| crystal | space group | system | theory | remark | result | lab value |
|---|---|---|---|---|---|---|
| Ca2 Li1 N1 Sr1 | #123 | - | DFT (PBEsol) | - | N(E) within ~0.2 eV of E_F 0.718 states/eV per atom; VRH shear modulus G 23.88 GPa; E_Hill 59.08 GPa; stiffness matrix element C11 74.07 GPa; stiffness matrix element C12 22.27 GPa; stiffness matrix element C13 19.50 GPa | - |
| RbCa2Cl5 | Immm | +3.6% shear strain between [010] and [100] | HSE06 hybrid DFT | - | computed band gap E_g 6.14 eV | - |
| Cu3Au-type Pt3Ni | - | - | HISS | doubtful | N(E) within ~0.2 eV of E_F 0.621 states/eV per atom; electron spin polarization in an energy window around E_F -53.19 % | - |
| Ag1 N1 O3 | #167 | - | HSEsol | - | mean atomic volume 13.0 Å³/atom | Ag1 N1 O3 (Pbca): volume 12.97 Å³/atom (diffraction) |
| Ag1 Au1 Zr2 | #47 | - | DFT (PBEsol) | - | bulk modulus K 129 GPa | - |
| VMo | Cmmm | - | PET-OMAD-S (machine-learned potential) | - | ΔH_f -0.11 eV per atom | - |
| GeS | P3m1 | +2% biaxial strain in the (0001) plane, other dimensions held | HSE12s | - | computed band gap E_g 1.10 eV | unstrained GeS (Pnma): band gap 1.65 eV |
| Hf1 O6 Zr2 | #8 | - | r2SCAN meta-GGA | - | ΔH_f -3.65 eV per atom | - |
| Ag2 B1 Ga1 Se4 | #82 | - | DFT (PBEsol) | - | VRH shear modulus G 16.10 GPa; E_Hill 44.87 GPa; stiffness matrix element C11 95.88 GPa; stiffness matrix element C12 61.76 GPa; stiffness matrix element C13 59.95 GPa | - |
| Al1 F6 Sr1 | #225 | - | HSEsol | - | mean atomic volume 18.2 Å³/atom | - |
| Cu2CoSiSe4 | I-42m | - | DFT (PBEsol) | - | net spin moment 0.00 μB per atom | - |
| Sc5Al3N8 | Pmmm | - | HSE06 hybrid DFT | - | computed minimum vertical band gap 1.512 eV | - |
| Bi1 Ga1 S3 | #11 | - | r2SCAN meta-GGA | - | hole effective mass (harmonic mean over directions) 1.533 mₑ | - |
| famatinite (Cu3SbS4) | - | - | HISS | doubtful | computed minimum vertical band gap 0.855 eV | band gap 0.9 eV (tetragonal famatinite, ceramic, 300 K, diffuse reflectance) |
| Ir2 Rh1 Ta3 Zr6 | #65 | - | r2SCAN meta-GGA | - | N(E) within ~0.4 eV of E_F 0.837 states/eV per atom; highest Gamma-point phonon wavenumber of the calculated cell 214.6 cm⁻¹; mixing energy relative to Zr2TaRh and Zr2TaIr in the P4/mmm structure -5.093 meV atom⁻¹ | - |
| CuCl3 | C2/m | - | TASK | not the ground state | maximum spin magnetic moment on a single atom 0.797 μ_B | - |
| Ge2 Ta2 W1 Zr1 | #107 | lattice fixed to that of HfZrTa2Ge2 | HSE12s | - | N(E) within ~0.2 eV of E_F 0.486 states/eV per atom | - |
| TiRuPdGa | I-4m2 | - | rSCAN | - | mean atomic volume 14.3 Å³/atom | - |
| Ca2 Ga2 S5 | #164 | - | PET-OMAD-S+D3(BJ) (machine-learned potential) | - | mean atomic volume 21.3 Å³/atom | - |
| C3 Ta2 Zr1 | #129 | - | HSE06 hybrid DFT | - | mean atomic volume 11.6 Å³/atom | - |
| Mg6IrCu2 | P-3m1 | - | HSE06 hybrid DFT | - | N(E) within ~0.2 eV of E_F 0.322 states/eV per atom | - |
| Hf1 O7 Si2 V1 | #5 | 3 GPa | DFT (PBEsol) | - | maximum spin magnetic moment on a single atom 2.264 μ_B | - |
| Li2Ga2SeS3 | C2 | - | r2SCAN meta-GGA | - | electron band mass 0.35 mₑ | - |
| Mo1 S4 Zn1 | #13 | - | PET-MAD-S 1.6 (machine-learned potential) | - | bulk modulus K 28 GPa | - |